DFT results

Ti3B4 [Immm], (010) surface, 6.5 Å film
functional: DFT-PBEsol
specific surface energy: 3.9 J m-2

KMnF2Cl2 [C2/m]
functional: vdW-DF-C09
remark: not the ground state
maximum atom-resolved spin moment: 3.594 Bohr magnetons

TiNb2Sn [F-43m]
functional: DFT-PBEsol
isotropic shear modulus μ (Hill approximation): 31.00 GPa
isotropic Young's modulus in the Voigt–Reuss–Hill (VRH) scheme: 87.40 GPa
elastic modulus C11: 179.7 GPa
elastic modulus C12: 152.6 GPa
elastic modulus C44: 53.46 GPa
νH: 0.410

HfSnS2Te2 [P3m1], neutral S-site vacancy (site 1 of 4), 36-atom cell, from the pure elements
functional: MACE-MPA-0 (machine-learned potential)
remark: doubtful: it includes the strain energy of another functional's geometry
ΔEf: 2.8 eV

hexagonal LaH3O3 [P63/m], neutral native O interstitial, 28-atom cell
functional: hybrid DFT (HSE06)
calculated largest Eg near the Fermi energy: 5.603 eV
calculated gap between the highest occupied and lowest unoccupied levels: 5.603 eV

InGa2AlP4 [P-42m], Ge dopant on a Ga site, 1 in 8
functional: DFT (r2SCAN)
substitution energy: 1.9 eV

MnPt5 [Cmmm], (010) surface, 11.7 Å film
functional: DFT (r2SCAN)
DOS within ~0.2 eV of EF: 0.890 states/eV per atom
electron spin polarization in an energy window around EF: 6.32 %
maximum atom-resolved spin moment: 4.011 Bohr magnetons

Bi3SbSTe5 [Cm], neutral Te-site vacancy (site 1 of 5), 30-atom cell, from the pure elements
functional: HSE06+D3(BJ)
remark: doubtful: it includes the strain energy of another functional's geometry
ΔEf: 2.4 eV

MgTe [Fm-3m]
functional: PET-OMat-S (machine-learned potential)
volume: 27 Å³/atom
expt.: MgTe (P63mc): volume = 33.00 Å³/atom (diffraction)

V2Nb2C3Si [P3m1]
functional: PET-OMat-S (machine-learned potential)
E_f: -0.5 eV per atom

Ru2Co3Ni [P3m1], (11-20) surface, 7.8 Å film
functional: DFT-PBEsol
DOS within ~0.2 eV of EF: 1.356 states/eV per atom
electron spin polarization in an energy window around EF: -41.72 %
maximum atom-resolved spin moment: 1.944 Bohr magnetons

Ba5Ga2Al3Sn [P-6m2]
functional: HSE12
B0: 34 GPa

bismuth oxyselenide [C2/c], (100) surface, 16.5 Å film
functional: DFT (r2SCAN)
IP: 4.6 eV
expt.: Bi2O2Se (I4/mmm): ionisation energy = 5.1 eV (n-type, valence band level)

Hf3In [P63/mmc]
functional: DFT (r2SCAN)
E_f: -0.2 eV per atom

InGa3As2Sb2 [Cmm2]
functional: hybrid DFT (HSE06)
E_f: -0.3 eV per atom

CaPd2GeSi [I4mm], (100) surface, 8.4 Å film
functional: DFT-PBEsol
DOS within ~0.2 eV of EF: 0.567 states/eV per atom